DFT results

Task: estimate the PBEsol result for the point defect Ce_Th in K2Se4SrTh [P2/m, No. 10] (1 of 4 replaced).
Answer: calculated largest Eg near the Fermi energy 0.842 eV and calculated energy gap between occupied and unoccupied states 0.842 eV

Measurements on NiMoO4 (P2/c) find a band gap of 1.7 eV (polycrystal, 295 K, optical reflectance edge). Measurements on NiMoO4 (C2/m) find an ordered moment of 1.45 μB (for Ni, 1.5 K, neutron powder diffraction).
Q: What does M06-SX give for wolframite-type nickel(II) molybdate [P2/c, No. 13] (remark: not the ground state)?
A: The calculated largest Eg near the Fermi energy is 3.537 eV, the calculated energy gap between occupied and unoccupied states is 3.537 eV and the maximum local spin moment is 1.751 μB.

Q: What does r2SCAN+rVV10 give for TiSi6C7 [Imm2]?
A: The calculated largest Eg near the Fermi energy is 1.472 eV and the calculated energy gap between occupied and unoccupied states is 1.472 eV.

Task: estimate the HSE06 result for the point defect Te_S in a sheet of TiS2 (titanium(IV) sulfide) (1 of 24 replaced).
Answer: calculated largest Eg near the Fermi energy 0.658 eV and calculated energy gap between occupied and unoccupied states 0.658 eV

Task: estimate the r2SCAN-L result for Ba2FO3Y [P4/nmm, No. 129].
Answer: calculated largest Eg near the Fermi energy 3.569 eV and calculated energy gap between occupied and unoccupied states 3.569 eV

Q: What does r2SCAN give for Cd4Se7TeZn4 [Pmm2, No. 25]?
A: The calculated largest Eg near the Fermi energy is 1.112 eV and the calculated energy gap between occupied and unoccupied states is 1.112 eV.

Task: estimate the HSE06 result for the point defect Si_P in Cu3PS4 (copper(I) tetrathiophosphate) [I-42m, No. 121] (1 of 4 replaced).
Answer: calculated largest Eg near the Fermi energy 2.053 eV and calculated energy gap between occupied and unoccupied states 0.000 eV

Experimentally, undoped Ga2S3 (Cc) has a band gap of 3.2 eV.
Q: What does HSE06 give for the point defect Zn_Ga in Ga2S3 (gallium sesquisulfide) [I4_1md, No. 109] (1 of 16 replaced) (remark: doubtful: the cell isn't fully relaxed)?
A: The calculated largest Eg near the Fermi energy is 3.427 eV and the calculated energy gap between occupied and unoccupied states is 0.000 eV.

Task: estimate the r2SCAN result for the neutral point defect V_P (site 4 of 6) in Ga5In3P8 [Pmm2, No. 25] (32-atom supercell).
Answer: calculated largest Eg near the Fermi energy 0.303 eV and calculated energy gap between occupied and unoccupied states 0.000 eV

Task: estimate the HSE06 result for ClHIK [Pm, No. 6].
Answer: calculated largest Eg near the Fermi energy 4.880 eV and calculated energy gap between occupied and unoccupied states 4.880 eV

Task: estimate the HISS result for CaFNSr [R3m, No. 160].
Answer: calculated largest Eg near the Fermi energy 3.346 eV and calculated energy gap between occupied and unoccupied states 3.346 eV

Task: estimate the HSE06 result for the point defect K_Sr in Ca2N4SrW [Pmn2_1, No. 31] (1 of 4 replaced).
Answer: calculated largest Eg near the Fermi energy 3.169 eV, calculated energy gap between occupied and unoccupied states 0.419 eV, net magnetic moment of the simulation cell (spin only) 1 μB and maximum local spin moment 0.365 μB

Q: What does r2SCAN0 give for Cs5F4Cl [C2/m]?
A: The calculated largest Eg near the Fermi energy is 7.763 eV and the calculated energy gap between occupied and unoccupied states is 7.763 eV.

When GeS2 (amorphous) is measured, the optical gap is 3.07 eV.
Task: estimate the r2SCAN+rVV10 result for GeS2 (germanium(IV) sulfide) [P4_2/nmc, No. 137].
Answer: calculated largest Eg near the Fermi energy 1.526 eV and calculated energy gap between occupied and unoccupied states 1.526 eV

As measured, undoped NO2SrTa (alloy, I4/mcm) has a band gap of 2.16 eV (diffuse reflectance).
Q: What does PBEsol give for the neutral point defect V_Ta (next to 3 N and 3 O) in NO2SrTa [Pm, No. 6] (30-atom supercell) (remark: doubtful)?
A: The calculated largest Eg near the Fermi energy is 0.726 eV.

Q: What does HSE06 give for Bi10O12Se9Sn2 [Cm, No. 8] (pair in the far arrangement)?
A: The calculated largest Eg near the Fermi energy is 1.093 eV and the calculated energy gap between occupied and unoccupied states is 1.093 eV.

In experiments on undoped CdSnO3 (ilmenite, R-3), the band gap is 3.07 eV.
Task: estimate the HSE06 result for Lu substituting for Sn in ilmenite CdSnO3 [R-3] (1 in 8).
Answer: calculated largest Eg near the Fermi energy 2.473 eV, calculated energy gap between occupied and unoccupied states 0.000 eV, net magnetic moment of the simulation cell (spin only) 1 μB and maximum local spin moment 0.099 μB

Q: What does r2SCAN50 give for the point defect Cd_Cu (site 2 of 2) in Cu2KNbSe4 [Pm, No. 6] (1 of 8 replaced) (remark: doubtful)?
A: The calculated largest Eg near the Fermi energy is 3.592 eV.

Measurements on AlGa2N3 (alloy, P63mc) find a band gap of 4.09 eV (film, photoluminescence peak).
Q: What does CAM-B3LYP give for the point defect C_N (site 2 of 3) in AlGa2N3 [Cc, No. 9] (1 of 24 replaced) (remark: doubtful)?
A: The calculated largest Eg near the Fermi energy is 4.094 eV.

Q: What does HSE06 give for a neutral O vacancy in Ba2Mg2Sb2O [P63/mmc] (42-atom cell) (remark: doubtful)?
A: The calculated largest Eg near the Fermi energy is 0.722 eV.

Task: estimate the mBJ result for ZnTiF6 (zinc fluorotitanate) [Fm-3m, No. 225].
Answer: calculated largest Eg near the Fermi energy 4.784 eV and calculated energy gap between occupied and unoccupied states 4.784 eV

Q: What does HSE06+D3(BJ) give for a neutral O interstitial in GeC [P2/m] (32-atom cell)?
A: The calculated largest Eg near the Fermi energy is 0.636 eV and the calculated energy gap between occupied and unoccupied states is 0.636 eV.

Q: What does LDA give for the point defect Sb_Pb in a sheet of CaCl2O2Pb2 (1 of 10 replaced)?
A: The calculated largest Eg near the Fermi energy is 2.169 eV and the calculated energy gap between occupied and unoccupied states is 0.464 eV.

Task: estimate the HSE06 result for the point defect Sb_Mg in Cs3H5Mg [I4/mcm, No. 140] (1 of 4 replaced).
Answer: calculated largest Eg near the Fermi energy 1.390 eV, calculated energy gap between occupied and unoccupied states 1.020 eV, net magnetic moment of the simulation cell (spin only) 1 μB and maximum local spin moment 0.287 μB

Q: What does HSE06 give for the point defect Bi_Te in CdMgSTe [Pmm2, No. 25] (1 of 8 replaced) (remark: doubtful: the cells may be in different spin or electronic states, so their differences needn't come from the stated change)?
A: The calculated largest Eg near the Fermi energy is 0.751 eV and the calculated energy gap between occupied and unoccupied states is 0.000 eV.

Q: What does r2SCAN+D3(BJ) give for the point defect S_O (site 7 of 9) in La2Lu3O9Y [P3m1, No. 156] (11.1% S doping)?
A: The calculated largest Eg near the Fermi energy is 3.314 eV and the calculated energy gap between occupied and unoccupied states is 3.314 eV.

Q: What does HSE06 give for a neutral Al interstitial in Al4Sb3P [P-43m] (32-atom cell)?
A: The calculated largest Eg near the Fermi energy is 0.994 eV and the calculated energy gap between occupied and unoccupied states is 0.000 eV.

In the lab, LiNbO3 (R3c) shows an optical gap of 3.95 eV (taking the gap as indirect, at an unstated temperature, by optical absorption, on a near-stoichiometric single crystal).
Task: estimate the HSE06 result for the point defect Ta_Li in ilmenite-type LN [R-3, No. 148] (1 of 8 replaced).
Answer: calculated largest Eg near the Fermi energy 3.188 eV and calculated energy gap between occupied and unoccupied states 1.400 eV

Q: What does HISS give for Na16SbSe15 [P3m1, No. 156]?
A: The calculated largest Eg near the Fermi energy is 0.535 eV, the calculated energy gap between occupied and unoccupied states is 0.000 eV and the maximum local spin moment is 0.335 μB.

Q: What does r2SCAN0 give for the point defect S_Cl in Cl2Cs2F4Ti [C2/m, No. 12] (1 of 8 replaced) (remark: doubtful)?
A: The calculated largest Eg near the Fermi energy is 3.181 eV.

Task: estimate the HSE06 result for As substituting for S (site 2 of 3) in NaAlP2S6 [Fdd2] (1 in 24).
Answer: calculated largest Eg near the Fermi energy 1.703 eV, calculated energy gap between occupied and unoccupied states 1.703 eV, net magnetic moment of the simulation cell (spin only) 1 μB and maximum local spin moment 0.368 μB

Q: What does HSE06 give for the neutral point defect Cd_i in Cd3Se2Te [I-4m2, No. 119] (30-atom supercell)?
A: The calculated largest Eg near the Fermi energy is 0.960 eV and the calculated energy gap between occupied and unoccupied states is 0.358 eV.